Calculated properties

Q: What does an optimally tuned hybrid with spin-orbit coupling give for triclinic RbSbSe2 (space group P-1)?
A: The theoretical band gap is 2.58 eV.

Task: estimate the HSE06 hybrid DFT result for trigonal F72In11P12Rb (space group P-3m1).
Answer: theoretical band gap 5.75 eV

Q: What does HSE06 hybrid DFT give for orthorhombic BHg2Ir2 (space group Cmcm)?
A: The theoretical band gap is 0.00 eV.

Experiment gives FeSi2 (β, Cmce) a band gap of 0.89 eV (direct, optical absorption).
Task: estimate the r2SCAN+rVV10 result for hexagonal iron disilicide (FeSi2) (space group P6222) (non-spin-polarized).
Answer: theoretical band gap 0.00 eV

When OsSbS (P21/c) is measured, the band gap is 1.2 eV (thermal gap, from data above 700 K, resistivity vs temperature).
Task: estimate the HSE06 hybrid DFT result for OsSbS (space group P21/c).
Answer: theoretical band gap 1.91 eV

Task: estimate the DD-RSH-CAM with spin-orbit coupling result for orthorhombic CuK2Se4Ta (space group Fddd).
Answer: theoretical band gap 3.75 eV

Q: What does HSE06 hybrid DFT give for tetragonal Gd2HgS4 (space group I-42d)?
A: The theoretical band gap is 1.99 eV.

Task: estimate the HSE06 hybrid DFT result for MgAl2Ge2 (space group P-3m1).
Answer: theoretical band gap 0.00 eV

Task: estimate the HSE06 hybrid DFT result for monoclinic BaF10Te2 (space group C2/c).
Answer: theoretical band gap 6.56 eV

Experiment gives Ge3Mo5 (I4/mcm) a band gap of 0 eV (metallic, no gap).
Q: What does r2SCAN meta-GGA give for tetragonal Ge3Mo5 (space group I4/mcm)?
A: The theoretical band gap is 0.00 eV.

Q: What does HSE06 hybrid DFT give for tetragonal GeIn2Se (space group I-42d)?
A: The theoretical band gap is 0.42 eV.

Experimentally, YTaO4 (C2/c) has an optical gap of 5.0 eV (single crystal, absorption edge from Tauc plots of polarized transmittance).
Q: What does HSE06 hybrid DFT give for fergusonite yttrium tantalate (space group C2/c)?
A: The theoretical band gap is 5.75 eV.